* Hg$_4$S$_2$SeTe in #115: HSE06 hybrid DFT (remark: doubtful: it includes the strain energy of another functional's geometry) ΔE$_f$ -0.23 eV per atom
* MnCo in #123: r2SCAN meta-GGA (remark: doubtful: the cell isn't fully relaxed) cell volume per atom 12.2 Å3/atom
* HfFe4Co in F-43m: HSE06 hybrid DFT cell volume per atom 14.0 Å3/atom
* spinel ZnGa2O4 in Fd-3m, +1.5% biaxial strain in the (001) plane, other dimensions held: r2SCAN meta-GGA (remark: doubtful) hole effective mass (harmonic mean over directions) 1.619 m₀
* Zr4Pt2NiPd in P1: r2SCAN meta-GGA unit-cell edge length a 4.311 angstrom, b lattice parameter 5.387 angstrom, cell parameter along the c axis 6.376 angstrom, crystallographic density D$_x$ 10.32 g/cm^3, average distance from each atom to its closest neighbor 2.738 angstrom
* Ti$_3$SiC in #63: DFT (PBEsol) Debye temperature from elastic constants 696.7 K
* H$_4$FeO$_2$Br$_2$ in #12: r2SCAN meta-GGA (remark: doubtful) hole effective mass (harmonic mean over directions) 4.348 m₀
* HfNb2MoC4 in C2/m, -1.5% uniaxial strain along [001]: vdW-DF-C09 D(E) averaged from about 0.2 eV below to about 0.2 eV above E$_F$ 0.416 states/eV per atom, E$_{strain}$ 3.378 meV atom⁻¹, σ$_{uniaxial}$ (tensile > 0) -6.622 GPa
* HfMgF$_6$ in #163: SCAN computed energy band gap 8.44 eV
* ordered Si$_{0.5}$Ge$_{0.375}$Sn$_{0.125}$ in #38: HSE06 hybrid DFT computed energy band gap 0.50 eV
* caesium dihydrogen phosphate in #43: r2SCAN meta-GGA cell volume per atom 14.7 Å3/atom [experiment: CsH2PO4 (P21/m): volume = 14.67 Å³/atom (diffraction)]
* Sn$_2$ZrS$_6$ in #148: DFT-LDA computed direct band gap 0.710 eV
* B$_3$N$_2$As in #42: rev-vdW-DF2 cell volume per atom 11.9 Å3/atom
* CoRhTiGe in #160, (0001) in-plane biaxial strain of +1.6%, no out-of-plane cell relaxation: HSE06 hybrid DFT net magnetization 0.00 Bohr magnetons per atom
* GaAu$_2$CoSc$_4$ in #166: r²SCAN+rVV10 cell volume per atom 18.0 Å3/atom
* GdLaO3 in P63/mmc: DFT (PBEsol) cell volume per atom 17.0 Å3/atom
* SrMg5Ga2 in Immm: r2SCAN meta-GGA crystallographic density D$_x$ 3.031 g/cm^3, average distance from each atom to its closest neighbor 2.816 angstrom, unit-cell edge length a 4.432 angstrom, b lattice parameter 8.196 angstrom, cell parameter along the c axis 10.51 angstrom, mean Sr-site bond distance (CN = 4) 3.364 angstrom
* CuCd$_5$ in #65, pressurized to 2 GPa: r2SCAN meta-GGA cell volume per atom 19.1 Å3/atom
* C5FeO5 in C2/c: r²SCAN+D3(BJ) cell volume per atom 15.0 Å3/atom [experiment: volume = 16.01 Å³/atom (diffraction)]
* Ni$_{14}$CoMn in #38: PET-OMat-S (machine-learned potential) cell volume per atom 10.9 Å3/atom
* LaMg$_2$Si$_2$ in #123: vdW-DF2 D(E) averaged from about 0.2 eV below to about 0.2 eV above E$_F$ 0.362 states/eV per atom
* C3H3N7Se3 in P-1: r²SCAN+D3(BJ) ΔE$_f$ 0.33 eV per atom
* AlTi$_4$C$_2$Te in #187: PET-OMAD-S (machine-learned potential) lowest ω$_{opt}$(Γ) (< 0 if imaginary) 100.5 cm⁻¹
* Mn4Fe3Ni in Fmmm: DFT (PBEsol) D(E) averaged from about 0.2 eV below to about 0.2 eV above E$_F$ 1.590 states/eV per atom, spin polarization near E$_F$ 26.33 %, largest single-site spin moment (m$_{max}$) 2.292 μB
* AlCu$_3$ in #194: r2SCAN meta-GGA ΔE$_f$ -0.20 eV per atom [experiment: AlCu3 (phase not stated): formation enthalpy = -16.8 kcal/mol (298 K)]
* Al$_5$InAs$_4$P$_2$ in #156: r2SCAN meta-GGA c$_{33}$ 162.9 GPa, c$_{44}$ 34.90 GPa, isotropic Poisson ratio (VRH) 0.265, theoretical Vickers hardness (H$_v$, empirical model) 6.464 GPa, polycrystalline P-wave velocity 6.025 km/s, transverse wave speed c$_T$ in a polycrystalline solid 3.405 km/s
* CdPd$_2$Ba in #59: SevenNet-l3i5 (machine-learned potential) bulk modulus K 34 GPa
* Bi$_2$Zn$_2$Mg in #164: DFT (PBEsol) D(E) averaged from about 0.2 eV below to about 0.2 eV above E$_F$ 0.229 states/eV per atom, G$_{VRH}$ 6.81 GPa, Hill-averaged Young's modulus 19.44 GPa, c$_{11}$ 61.72 GPa, c$_{12}$ 43.66 GPa, c$_{13}$ 29.84 GPa
* SnK$_2$Cl$_4$I$_2$ in #139, lattice fixed to that of Rb$_2$SnCl$_4$I$_2$: evGW0@r²SCAN computed energy band gap 4.01 eV
* strontium hexafluoroplumbate(IV) in #148: SevenNet-0 (machine-learned potential) bulk modulus K 25 GPa
* SbGaSe$_2$Te in #160: rVV10 (remark: doubtful: the average over energy may be far from the value at the Fermi level itself, and can even change the other way) D(E) averaged from about 0.2 eV below to about 0.2 eV above E$_F$ 0.320 states/eV per atom
* AgCuCoSn in Pmmm: SG4 (remark: without LO-TO splitting) highest optical phonon frequency at Γ 221 cm⁻¹